First-principles data

ZrPtS3Se (Cm) / r²SCAN+D3(BJ) / CBM effective mass 0.61 m0
hexagonal InTi4P3 (P63/mmc) / MACE-MPA-0 (machine-learned potential) / formation enthalpy -0.91 eV/atom
Ag4CuIn3 (P2/m) / PET-OMat-S (machine-learned potential) (remark: without LO-TO splitting) / ω_max(Γ) 167 cm^-1
trigonal SnPb5S3Te3 (P3m1) / DFT (r2SCAN) / cell volume per atom 30.2 Å³ per atom
monoclinic Pb4PSbBr2 (P2/m) / DFT (r2SCAN) / formation enthalpy -0.49 eV/atom
rock-salt CaO (Fm-3m), +1.2% uniaxial strain along [110] / hybrid DFT (HSE06) / crystallographic density Dx 3.349 g cm⁻³ / mean nearest-neighbor separation 2.393 Å / shortest Ca–neighbor distance in the first coordination shell 2.393 Å / maximum first-shell bond length around calcium 2.411 Å / mean strain normal to the load axis -0.254 % [observed: unstrained CaO (Fm-3m): density 3.25 g/cm³ (298 K)]
HfZrInAl (P4mm) / DFT-PBEsol / density of states within about 0.2 eV of the Fermi energy 0.723 states/eV per atom / Fermi-surface average of vF 3.977 10⁵ m/s
trigonal Bi2Ni2LaMg (P-3m1) / hybrid DFT (HSE06) / formation enthalpy -0.53 eV/atom
tetragonal VTi4Ge3 (I4/mcm), +2.4% [110] uniaxial strain / DFT-PBEsol / cell volume per atom 15.2 Å³ per atom
monoclinic Cr3MoNbC2 (Cm), -2% [001] uniaxial strain / hybrid DFT (HSE06) / cell volume per atom 10.4 Å³ per atom
6H-SiC (P63mc), +2.25% shear strain between [1-100] and [11-20] / DFT (r2SCAN) / hole conductivity effective mass (directional harmonic mean) 0.660 m0 / median photon energy of the optical transitions 8.011 eV / E_strain 3.391 meV per atom / shearing stress 4.670 GPa [observed: SiC (6H, P63mc): hole mass 1 m_e (p-type, Hall measurements)]
rhombohedral TiBi2SrO6 (R3) / AM05 / hole conductivity effective mass (directional harmonic mean) 2.840 m0
tetragonal In4HgPd (P4/mmm) / DFT (r2SCAN) / cell volume per atom 24.3 Å³ per atom
hexagonal AlInIr2Zr2 (P-6m2) / DFT (LDA) / density of states within about 0.2 eV of the Fermi energy 0.626 states/eV per atom
trigonal SnGa2MgO6 (P-3m1) / MACE-MPA-0+D3(BJ) (machine-learned potential) / lowest ω_opt(Γ) (< 0 if imaginary) 31.12 cm^-1
orthorhombic Ni5PdFe2 (Pbam), -0.5% (001) biaxial strain / DFT-PBEsol / density of states within about 0.4 eV of the Fermi energy 0.881 states/eV per atom / spin polarization near the Fermi level -62.95 % / largest local magnetic moment (spin contribution) 2.915 μ_B / E_strain 0.523 meV per atom / mean in-plane stress σ∥ (positive = tensile) -1.278 GPa
Sr2Ca2Sb2S (I4/mmm), +2.25% shear strain between [001] and [110] / DFT (r2SCAN) / CBM effective mass 0.28 m0
orthorhombic Al3In2As4Sb (Imm2), constrained to the Ga2Al3As4Sb lattice / DFT-PBEsol / modulus of rigidity (Hill average) 29.65 GPa / VRH-averaged elastic modulus E 79.90 GPa / Hill-averaged Poisson ratio 0.347 / longitudinal sound speed in the polycrystalline material 5.006 km/s / transverse acoustic velocity vT in polycrystalline form 2.420 km/s
orthorhombic Al2P4N3As3 (Amm2) / rVV10 / cell volume per atom 18.5 Å³ per atom
monoclinic ordered Sb3Te0.5Se1.5 (Pm), +1.2% (100) biaxial strain / DFT (r2SCAN) / density of states within about 0.2 eV of the Fermi energy 0.395 states/eV per atom / E_strain 1.627 meV per atom / mean in-plane stress σ∥ (positive = tensile) 0.738 GPa
triclinic C6H6Cl6FeO9Ru2 (P-1), at 1.5 GPa / r²SCAN+rVV10 / magnetization M 0.13 μ_B/atom
monoclinic TiPbAs2O8 (C2/m) / SCAN / photon energy at which the absorption coefficient reaches 10 μm⁻¹ 3.516 eV / reflectance R at λ = 589 nm 13.55 % / n(589 nm) 2.165 / extinction coefficient at 589 nm 0.000 / n(193 nm) 2.035 / extinction coefficient at 193 nm 1.257
ScPtNiGe2 (I-4m2) / DFT-PBEsol / formation enthalpy -0.65 eV/atom
triclinic C4H20Cl6Ir2O6 (P-1), +0.8% (001) biaxial strain / rVV10 (remark: doubtful) / CBM effective mass 3.44 m0
rhombohedral BiInNaCs (R3m) / DFT-PBEsol / formation enthalpy -0.24 eV/atom
trigonal ordered Hf0.75Ti0.25P (P-3m1) / DFT (r2SCAN) / crystallographic density Dx 8.481 g cm⁻³ / mean nearest-neighbor separation 2.554 Å / lattice constant a 3.624 Å / c lattice constant 24.35 Å
NaAs3O4I2 (Amm2), at 4 GPa / DFT (r2SCAN) / cell volume per atom 16.5 Å³ per atom
monoclinic ZnCa2Sb2 (C2/m) / hybrid DFT (HSE06) / cell volume per atom 27.7 Å³ per atom
hexagonal tungsten carbide, +1.2% [1-100] uniaxial strain / DFT (r2SCAN) / cell volume per atom 10.5 Å³ per atom [observed: unstrained WC (P-6m2): volume 10.38 Å³/atom (diffraction)]
hexagonal Sn2Ga3PdCa3 (P-62m) / AM05 (remark: doubtful) / density of states within about 0.2 eV of the Fermi energy 0.343 states/eV per atom
orthorhombic TaNa3Se3Te (Cmc21) / DFT-PBEsol / cell volume per atom 26.7 Å³ per atom
orthorhombic GaMnNO (Pca21), constrained to the ZnGaNO lattice / PBEsol+DMFT / calculated bandgap 2.40 eV